compound; space group; system; method; remark; result; measured
NiIrY2; P2_1/m; (100) face, 10.4 Å thin film; DFT (PBEsol); -; density of states within about 0.2 eV of the Fermi energy 0.586 states/eV per atom; -
Tm2Ba3O5Cl2; I4/mmm; Cl-site Br, 1 out of 4; hybrid DFT (HSE06); doubtful; computed widest DOS gap near the Fermi level EF 5.033 eV; -
NiRbBr3; P6_3/mmc; (11-20) face, 10.9 Å thin film; DFT (r2SCAN); not the ground state; CBM depth below vacuum 4.63 eV; -
RuTi2Si2; -; (100) slab, slab thickness of about 9 Å, indexed in the ordered cell, Ti atoms nearest the surface replaced with V; DFT (r2SCAN); -; density of states within about 0.2 eV of the Fermi energy 0.722 states/eV per atom; -
B5P2AsSb2; R3m; Bi substituting for Sb (site 2 of 2), 1 in 6; DFT (r2SCAN); -; "length of lattice vector a 3.464 angstrom; unit-cell edge length c 42.58 angstrom; mean dopant–neighbour distance over the 4 closest atoms 2.272 angstrom; per-atom volume change ΔV/V0 0.899 %"; -
CuYSTe; P2_1/c; -; DFT (PBEsol); -; E_form -1.22 eV per atom; -
Zn4B6O13; I-43m; -; HSE12; -; "computed widest DOS gap near the Fermi level EF 6.025 eV; computed energy gap between occupied and unoccupied states 6.025 eV"; band gap = 5.82 eV (powder, absorption spectroscopy)
CrMoV2; Fm-3m; Mo-site Mn, 1 out of 8; BLYP; doubtful: it includes the strain energy of another functional's geometry; ΔE_sub -0.34 eV; -
ordered Sn0.5Ge0.25Si0.25; Pm; (010) face, H-capped slab of thickness 14.8 Å; DFT-LDA; -; ionization potential (IP) 4.38 eV; -
ordered Ta0.5Nb0.5N; P3m1; N-site O (site 3 of 8), O doping level: 12.5%; PBEsol+DMFT; -; "largest long-lived d-shell local moment in the paramagnetic state 0.078 μB; max. instantaneous d moment 1.573 μB"; -
NpSbSe; P4/nmm; Se-site I, 1 out of 8; DFT (PBEsol); -; "density of states within about 0.4 eV of the Fermi energy 2.099 states/eV per atom; spin polarisation near the Fermi level 89.25 %; net μ_spin per cell 31.16 μB; maximum atom-resolved spin moment 3.643 μB"; -
Al4AuPdY2; Amm2; neutral Y antisite on the Pd site, 32-atom supercell, referenced to the pure elements; TPSS; doubtful: it includes the strain energy of another functional's geometry; E_form 4.03 eV; -
InZnPt2Sr; I-4m2; neutral In antisite on the Sr site, 25-atom supercell; DFT (r2SCAN); -; density of states within about 0.4 eV of the Fermi energy 0.400 states/eV per atom; -
ZnCuPd3; Cmcm; (010) face, 8.3 Å thin film; r2SCAN+SOC; doubtful; work function 4.83 eV; -
fcc Cu; -; Cd on a lattice site, 1 out of 27; hybrid DFT (HSE06); doubtful; density of states within about 0.4 eV of the Fermi energy 0.182 states/eV per atom; -
tetragonal V2ZnO4; -; vanadium-site Cd, 1 out of 8; DFT (r2SCAN); "not the ground state; doubtful: the cell's symmetry or starting geometry may have kept it from a lower structure"; ΔE_sub 3.41 eV; -
Hf2PbBaO6; Fm-3m; -; SCAN; doubtful; directionally averaged hole effective mass (harmonic mean) 1.583 m₀; -
Zr4Mg5; -; (101) slab, film thickness ca. 8 Å, Miller indices {103} referred to the underlying tetragonal lattice; DFT (r2SCAN); -; density of states within about 0.2 eV of the Fermi energy 0.977 states/eV per atom; -
Sn2La9Mg; P4/mmm; -; r2SCAN+SOC; -; density of states within about 0.4 eV of the Fermi energy 1.228 states/eV per atom; -
Al2NiRu2; I4mm; (110) face, 4.2 Å thin film; DFT (r2SCAN); -; surface energy γ 2.19 J m⁻²; -
chalcopyrite MgGeP2; -; Mg-site Si, 1 out of 8; DFT (r2SCAN); -; "length of lattice vector a 5.767 angstrom; unit-cell edge length c 10.46 angstrom; mean dopant–neighbour distance over the 4 closest atoms 2.302 angstrom; per-atom volume change ΔV/V0 -1.376 %"; -
ordered Cd0.25Hg0.75Se0.25Te0.75; R3m; Se-site Br, 1 out of 4; DFT (r2SCAN); -; "length of lattice vector a 9.235 angstrom; unit-cell edge length c 11.30 angstrom; mean dopant–neighbour distance over the 4 closest atoms 3.169 angstrom; per-atom volume change ΔV/V0 2.676 %"; -
NiBa2B2O6; C2/m; (100) face, 12.3 Å thin film; AM05; -; magnetization M 0.18 Bohr magnetons per atom; -
AgV2O6; P-1; (110) face, 9.9 Å thin film; DFT (r2SCAN); doubtful: it includes the strain energy of another functional's geometry; surface energy γ 0.47 J m⁻²; -
AgCuSb; P4/nmm; -; HISS; -; computed band-gap energy 0.00 eV; -
GaAg2SrSi; I4mm; (100) face, 6.7 Å thin film; HISS; -; work function 3.85 eV; -
tetragonal SiS2; I-42d; Fe substituting for Si, 25% Fe; WC; -; "computed widest DOS gap near the Fermi level EF 1.635 eV; computed energy gap between occupied and unoccupied states 0.028 eV"; -
BiNbO4; P-1; Fe substituting for Bi (7-fold site), 1 in 4; r2SCAN+rVV10; -; ΔE_sub 0.76 eV; -
Ga2CuAgSe4; I-4; -; DFT (r2SCAN); -; K0 64 GPa; -
SnSc4C2Se; P-6m2; neutral Sn antisite on the Se site, 32-atom supercell, referenced to the pure elements; hybrid DFT (HSE06); doubtful: it includes the strain energy of another functional's geometry; E_form 4.26 eV; -
OsRb2O4; I-42m; (101) face, 10.2 Å thin film; MS1; -; ionization potential (IP) 4.05 eV; -
Ga2CoIr; Fm-3m; Ir-site Fe, 1 out of 8; DFT (r2SCAN); -; "density of states within about 0.4 eV of the Fermi energy 0.413 states/eV per atom; spin polarisation near the Fermi level 19.54 %; maximum atom-resolved spin moment 1.520 μB"; -